Calculated properties

Task: estimate the HSE06 hybrid DFT result for InSnTe in No. 164.
Answer: calculated band gap 0.46 eV

Task: estimate the r2SCAN meta-GGA result for TiFeCoSi in P4/nmm.
Answer: mass per unit volume 6.91 g/cm^3, energy relative to competing phases 26 meV atom⁻¹, atomisation energy per atom 5.27 eV/atom and DOS at the Fermi level 0.26 per eV per atom

Task: estimate the r2SCAN meta-GGA result for K2BaHf2S6 in No. 12.
Answer: volume per atom 28.0 Å^3/atom

Q: What does r2SCAN meta-GGA give for orthorhombic perovskite lanthanum scandium oxide?
A: The optical dielectric constant calculated with r2SCAN is 4.63.

Task: estimate the r2SCAN meta-GGA result for MnFeAlB2 in No. 63 (element: Fe).
Answer: main component Vzz of the iron EFG tensor 0.55 10²¹ V/m² and field-gradient asymmetry (Vxx − Vyy)/Vzz at the Fe nucleus 0.63

Task: estimate the HSEsol result for CsTlBr3 in No. 225.
Answer: heat of formation -1.22 eV/atom

Q: What does DFT (PBE) give for KCuMnS2 in No. 119?
A: The calculated smallest valence-to-conduction band separation at the same k-point is 1.77 eV.

Q: What does r2SCAN meta-GGA give for ThCu2Ge2 in No. 139?
A: The heat of formation is -0.52 eV/atom.

Task: estimate the r2SCAN meta-GGA result for RbH (rubidium hydride) in No. 221.
Answer: G-modulus 11.4 GPa and modulus of elasticity 27 GPa

Task: estimate the r2SCAN meta-GGA result for CaMgPt2 in No. 225.
Answer: volume per atom 18.2 Å^3/atom

Q: What does r2SCAN meta-GGA give for Al2CrSe4 in I-4?
A: The calculated band gap is 0.42 eV.

Q: What does r2SCAN+U give for Ca2CoTeO6 in No. 14?
A: The heat of formation is -2.25 eV/atom.

Task: estimate the r2SCAN meta-GGA result for LuCrB4 in No. 65 (no spin).
Answer: bulk elastic modulus 227 GPa

Q: What does DFT (PBE) give for Sc3In in No. 221?
A: The volume per atom is 23.3 Å^3/atom.
When Sc3In (P63/mmc) is measured, the volume is 23.13 Å³/atom (diffraction).

Q: What does r2SCAN+rVV10 give for TlAuS2 in No. 152?
A: The total magnetic moment per atom is 0.00 μ_B/atom.

Q: What does r2SCAN meta-GGA give for Sc2O2Se in No. 194?
A: The heat of formation is -3.23 eV/atom.

Q: What does r2SCAN meta-GGA give for BaAgGe in P-6m2?
A: The G-modulus is 17 GPa and the modulus of elasticity is 46 GPa.

Q: What does r2SCAN+rVV10 fit to orders, mean field give for FeOF (iron(III) oxyfluoride) in No. 29 (transition: Néel)?
A: The Néel temperature in the mean-field approximation from a fit to the energies of magnetic configurations is 1225 K.

Task: estimate the DFT (PBE) result for BaTaS3 in No. 194.
Answer: mass per unit volume 5.79 g/cm^3, energy relative to competing phases -9 meV atom⁻¹, atomisation energy per atom 5.35 eV/atom and DOS at the Fermi level 0.28 per eV per atom
Experimentally, BaTaS3 (P63/mmc) has a density of 5.8 g/cm³ (hexagonal, BaVS3 type).

Task: estimate the DFT (PBE) result for MnPtF8 in No. 44.
Answer: heat of formation -1.75 eV/atom

Task: estimate the r2SCAN meta-GGA result for EuNbO4 (europium orthoniobate) in No. 166 (remark: the magnetic order is undecided).
Answer: total magnetic moment per atom 1.00 μ_B/atom

Task: estimate the r2SCAN meta-GGA result for Sc6Fe14Co8Al in Fm-3m.
Answer: volume per atom 13.8 Å^3/atom

Task: estimate the r2SCAN+rVV10 result for RbBeVS4 in No. 82.
Answer: position of the strongest Raman peak above 50 cm⁻¹ 438 cm⁻¹, absolute Raman efficiency of the dominant line at wavenumbers greater than 50 cm⁻¹ 2014.7 10⁻⁹ per cm and steradian, differential Raman cross-section per unit volume summed over all non-LO lines above 50 cm⁻¹ 4927.1 10⁻⁹ per cm and steradian, contribution of the strongest Raman mode to the total peak area above 50 cm⁻¹ (without longitudinal optical modes) 41 % and ω_max(Γ) without LO-TO splitting 626 cm⁻¹

Task: estimate the DFT (PBE) result for Li2MgBr4 in No. 65.
Answer: total magnetic moment per atom 0.00 μ_B/atom

Task: estimate the r2SCAN+U result for Mn2FeF6 in No. 58.
Answer: maximum local magnetic moment 4.24 μB, magnetization 0.00 T and energy of the lowest non-ferromagnetic order relative to the ferromagnetic state -20.4 meV per magnetic atom

Q: What does r2SCAN+U give for Na2Ac2V3O10 in No. 139?
A: The calculated smallest valence-to-conduction band separation at the same k-point is 1.09 eV.

Q: What does r2SCAN+rVV10 give for delafossite AuAlO2 in No. 166?
A: The volume per atom is 11.0 Å^3/atom.

Task: estimate the r2SCAN+U result for FeMoO4Cl in No. 129.
Answer: mass per unit volume 3.51 g/cm^3 and energy relative to competing phases -7 meV atom⁻¹

Q: What does DFT (PBE) give for Tl4Cu3F12 in P-1?
A: The maximum local magnetic moment is 0.69 μB, the magnetization is 0.04 T and the energy of the lowest non-ferromagnetic order relative to the ferromagnetic state is -27 meV per magnetic atom.

Q: What does r2SCAN+rVV10 give for AgAl2Te3Br in No. 8?
A: The calculated band gap is 1.68 eV.

Q: What does r2SCAN meta-GGA give for AlVN2 in No. 166?
A: The volume per atom is 8.7 Å^3/atom.

Task: estimate the r2SCAN+U+rVV10 result for CrWCl6 in No. 51.
Answer: volume per atom 24.3 Å^3/atom